With HSE03, we obtain for Ba2VO4 in No. 139 (+3% biaxial strain in the (100) plane) (remark: without LO-TO splitting) an ω_max(Γ) of 571 cm-1.
With GAM, we obtain for CuSbN2 in No. 122 (remark: without LO-TO splitting) an ω_max(Γ) of 658 cm-1.
Calculations on ordered K0.5Li0.5BeP in No. 164 with PET-OMAD-S+D3(BJ) (machine-learned potential) (remark: without LO-TO splitting) yield an ω_max(Γ) of 665 cm-1.
With r2SCAN+rVV10, we obtain for Hf2PdTe3Se3 in R3 (remark: without LO-TO splitting) an ω_max(Γ) of 213 cm-1.
Calculations on Pb3Sn3SeS5 in No. 8 (+0.75% biaxial strain in the (100) plane) with MACE-MPA-0 (machine-learned potential) (remark: without LO-TO splitting) yield an ω_max(Γ) of 224 cm-1.
With GGA-PBEsol, we obtain for CsRbZnSe in No. 216 (remark: without LO-TO splitting) an ω_max(Γ) of 91 cm-1.
With vdW-DF-cx, we obtain for SrPb2O2Cl2 in No. 12 (remark: without LO-TO splitting) an ω_max(Γ) of 414 cm-1.
Calculations on WAlS4 in No. 65 with optPBE-vdW (remark: without LO-TO splitting) yield an ω_max(Γ) of 423 cm-1.
With GGA-PBEsol, we obtain for InGa3NP2As in No. 25 (remark: without LO-TO splitting) an ω_max(Γ) of 548 cm-1.
With HSE06, we obtain for WC-type ZrTe (-0.75% uniaxial strain along [11-20]) (remark: without LO-TO splitting) an ω_max(Γ) of 213 cm-1.
Calculations on Ag2CuTaTe4 in No. 111 with SevenNet-l3i5 (machine-learned potential) (remark: without LO-TO splitting) yield an ω_max(Γ) of 190 cm-1.
Calculations on Ag3CuCl4 in No. 121 with MACE-MPA-0 (machine-learned potential) (remark: without LO-TO splitting) yield an ω_max(Γ) of 215 cm-1.
With PET-OMAD-S (machine-learned potential), we obtain for LuSbO4 in No. 65 (remark: without LO-TO splitting) an ω_max(Γ) of 683 cm-1.
Calculations on TiMo3CN3 in No. 156 with SevenNet-l3i5 (machine-learned potential) (remark: without LO-TO splitting) yield an ω_max(Γ) of 532 cm-1.
With r²SCAN, we obtain for KAgC2 in P4/mmm (-2.25% biaxial strain in the (110) plane, other dimensions held) (remark: without LO-TO splitting) an ω_max(Γ) of 2081 cm-1. As measured, unstrained KAgC2 (P4/mmm) has a highest zone-centre phonon of 1963 cm⁻¹ (Raman).
Calculations on ZrTa2Rh9 in No. 164 (+2% uniaxial strain along [11-20], other dimensions held) with r²SCAN (remark: without LO-TO splitting) yield an ω_max(Γ) of 242 cm-1.
With MEAM (force field), we obtain for MnCo in No. 51 (remark: without LO-TO splitting) an ω_max(Γ) of 254 cm-1.
With r²SCAN, we obtain for PdPt5Ag2 in No. 71 (-1.6% uniaxial strain along [001]) (remark: without LO-TO splitting) an ω_max(Γ) of 215 cm-1.
Calculations on WTaNbMo3 in Cmm2 with PET-MAD-S 1.6 (machine-learned potential) (remark: without LO-TO splitting) yield an ω_max(Γ) of 208 cm-1.
Calculations on Hf2TaNbC4 in P2/m with GGA-PBEsol (remark: without LO-TO splitting) yield an ω_max(Γ) of 708 cm-1.
With SevenNet-0+D3(BJ) (machine-learned potential), we obtain for Bi3SbS3Te3 in No. 6 (-0.8% uniaxial strain along [010]) (remark: without LO-TO splitting) an ω_max(Γ) of 212 cm-1.
Calculations on CoAg4Sn in No. 12 with r²SCAN (remark: without LO-TO splitting) yield an ω_max(Γ) of 166 cm-1.
With r2SCAN+D3(BJ), we obtain for PSeCl in No. 156 (on the lattice of AsSeCl) (remark: without LO-TO splitting) an ω_max(Γ) of 362 cm-1.
Calculations on NaGeCl3 in No. 161 (+2.25% biaxial strain in the (0001) plane) with r²SCAN (remark: without LO-TO splitting) yield an ω_max(Γ) of 310 cm-1.